* CF4 (space group Cmc21), at 1 GPa: rev-vdW-DF2 volume 12 Å³ per atom [observed: CF4 (C2/c) at ambient pressure: volume = 13.32 Å³/atom (diffraction)]
* B₄SbAsP₂ (space group Pm), under +3% shear between [010] and [001]: r2SCAN mean electron effective mass 0.31 electron masses
* AgTiPt6 (space group P4/mmm): r2SCAN calculated band gap 0.0 eV
* PdNiSi (space group P4/nmm): MS-PBEl density of states within about 0.2 eV of the Fermi level 0.135 states/eV per atom
* rhombohedral TiBaO₃: QSGW calculated smallest direct gap 5.298 eV [observed: TiBaO3 (P4mm): smallest direct gap = 3.05 eV (298 K, optical absorption)]
* InFe₃ (space group Pm3̄n): LDA net magnetic moment 1.8 μB per atom
* MgHg2Zn3Te6 (space group Pmm2), at 4 GPa: HSE06 calculated smallest direct gap 1.610 eV, hole mass (harmonic mean over directions) 0.240 m_e
* hexagonal SnNi₃: OFR2 density of states within about 0.2 eV of the Fermi level 0.607 states/eV per atom
* Zn₄Cu₃Ag (space group P4/mmm), [001] axis strained uniaxially by -0.75%: r²SCAN-L calculated band gap 0.0 eV
* Al₃Ag₄MgCa₂ (space group P4̄m2): r2SCAN (remark: doubtful) lattice constant a 4.389 Å, lattice constant c 11.07 Å
* Na2ScRuO6 (space group Fm-3m): r2SCAN density of states within about 0.2 eV of the Fermi level 0.329 states/eV per atom
* AuVS2 (space group R-3m), at 10 GPa: r2SCAN change in volume -8.524 %
* PtTi₂ZrSi₄ (space group Pm): AM05 density of states within about 0.2 eV of the Fermi level 0.502 states/eV per atom
* Mg7Se5Te2 (space group R3m), +2% uniaxial strain along [11-20]: PBEsol volume 28 Å³ per atom
* NbCo2 (space group P63/mmc), +1.6% biaxial strain in the (0001) plane, other dimensions held: PBEsol mean distance to the nearest neighbour 2.496 Å, shortest distance from Co to its first shell of neighbours 2.362 Å, longest distance from Co to its first shell of neighbours 2.425 Å
* PdAu2Zn5 (space group I4/mmm), at 8 GPa: r2SCAN density of states within about 0.2 eV of the Fermi level 0.201 states/eV per atom